{"compound": "Pb3Ge5", "space_group": "Pmm2", "method": "r²SCAN", "volume [Å³ per atom]": 29.4}
{"compound": "W2Se3S", "system": "nanosheet", "method": "DFT-LDA", "calculated smallest direct gap [eV]": 1.711}
{"compound": "Li2TaNbSe6", "space_group": "No. 146", "method": "GGA-PBEsol", "density [g/cm³]": 5.886, "mean distance to the nearest neighbour [Å]": 2.511, "lattice constant a [Å]": 6.410, "lattice constant c [Å]": 18.11, "mean distance from the Se site to its 4 nearest neighbours [Å]": 2.609}
{"compound": "Al2SiO5", "space_group": "No. 15", "method": "r²SCAN", "energy relative to the P-1 structure [meV/atom]": 84.73}
{"compound": "Mn2SSe", "space_group": "No. 21", "system": "sheared by +3.38% between the [001] and [100] axes", "method": "GGA-PBE", "remark": "doubtful: differences from other cells or methods may come from unequal k-meshes, smearings or other settings", "largest spin moment on one atom [μB]": 3.893}
{"compound": "Hf3ZrO8", "space_group": "Pmm2", "system": "-2.4% biaxial strain in the (100) plane", "method": "GGA-PBE", "lattice constant a [Å]": 3.668, "lattice constant b [Å]": 7.021, "lattice constant c [Å]": 5.116, "density [g/cm³]": 9.513, "mean distance to the nearest neighbour [Å]": 2.066, "shortest distance from Zr to its first shell of neighbours [Å]": 2.060}
{"compound": "Ti4MoN5", "space_group": "R-3m", "system": "+1% biaxial strain in the (0001) plane", "method": "GGA-PBE", "remark": "doubtful", "density of states within about 0.2 eV of the Fermi level [states/eV per atom]": 0.450, "energy relative to the unstrained cell [meV/atom]": 3.014}
{"compound": "SiC3", "space_group": "No. 25", "system": "under 2 GPa", "method": "PBE+D3", "density of states within about 0.2 eV of the Fermi level [states/eV per atom]": 0.051}
{"compound": "Cd6SeS2Te3", "space_group": "No. 157", "method": "GGA-PBE", "calculated band gap [eV]": 0.16}
{"compound": "In3Ga2Al2P7", "space_group": "R3m", "method": "PET-OMat-S (machine-learned potential)", "remark": "without LO-TO splitting", "top optical phonon [cm⁻¹]": 439}
{"compound": "BaTiO3", "space_group": "No. 87", "system": "-1% (001) biaxial strain", "method": "GGA-PBE", "volume [Å³ per atom]": 15.5, "experiment": "unstrained BaTiO3 (R3m): volume 12.84 Å³/atom (diffraction)"}
{"compound": "NbPb2C2Sn", "space_group": "No. 44", "system": "under 3 GPa", "method": "AM05", "calculated band gap [eV]": 0.00}
{"compound": "C36 Laves phase TaCo2", "method": "GGA-PBEsol", "density [g/cm³]": 13.55, "mean distance to the nearest neighbour [Å]": 2.472, "lattice constant a [Å]": 4.698, "lattice constant c [Å]": 15.32, "mean distance from the Ta site to its 16 nearest neighbours [Å]": 2.783, "experiment": "a = 4.747, c = 15.47 Å (C36); TaCo2 (α, MgZn2 type, P63/mmc): density 12.73 g/cm³ (X-ray density, X-ray diffraction)"}
{"compound": "ZrGeO4", "space_group": "No. 65", "method": "GGA-PBEsol", "remark": "without LO-TO splitting", "top optical phonon [cm⁻¹]": 781, "experiment": "ZrGeO4 (I41/a): highest zone-centre phonon 802 cm⁻¹ (powder, Raman spectroscopy)"}
{"compound": "Zr2SnSiO8", "space_group": "I-4m2", "method": "rigid-ion Morse (force field)", "volume [Å³ per atom]": 12.2}
{"compound": "Sn6GeSi9", "space_group": "R3m", "method": "GFN1-xTB (tight binding)", "volume [Å³ per atom]": 26.1}
{"compound": "Pt3Fe2Ni5", "space_group": "P4/mmm", "method": "GGA-PBE", "density [g/cm³]": 12.99, "mean distance to the nearest neighbour [Å]": 2.514, "lattice constant a [Å]": 3.033, "mean distance from the Pt site to its 14 nearest neighbours [Å]": 2.753}
{"compound": "HfSSe", "space_group": "No. 10", "system": "+0.75% (100) biaxial strain", "method": "PBE+D3(BJ)", "energy relative to the unstrained cell [meV/atom]": 0.910, "mean in-plane stress, positive in tension [GPa]": 1.128}
{"compound": "TiNbGe2Si2", "space_group": "No. 22", "method": "GGA-PBEsol", "density of states within about 0.2 eV of the Fermi level [states/eV per atom]": 0.280}
{"compound": "Ti2Ni2GeSi", "space_group": "No. 31", "method": "GGA-PBE", "lattice constant a [Å]": 3.707, "lattice constant b [Å]": 6.222, "lattice constant c [Å]": 7.096, "density [g/cm³]": 6.369, "mean distance to the nearest neighbour [Å]": 2.422}
{"compound": "ErGdAl6", "space_group": "No. 160", "method": "PBE+U", "energy of formation [eV per atom]": -0.41}
{"compound": "La2TiGaO6", "space_group": "No. 148", "method": "SevenNet-l3i5 (machine-learned potential)", "energy of formation [eV per atom]": -2.94}
{"compound": "Sr2ZrTiO6", "space_group": "No. 87", "method": "DFT-LDA", "remark": "doubtful: it includes the strain energy of another functional's geometry", "energy of formation [eV per atom]": -3.58}
{"compound": "As4Se3S3", "system": "nanosheet", "method": "GGA-PBE", "hole mass (harmonic mean over directions) [m_e]": 0.521}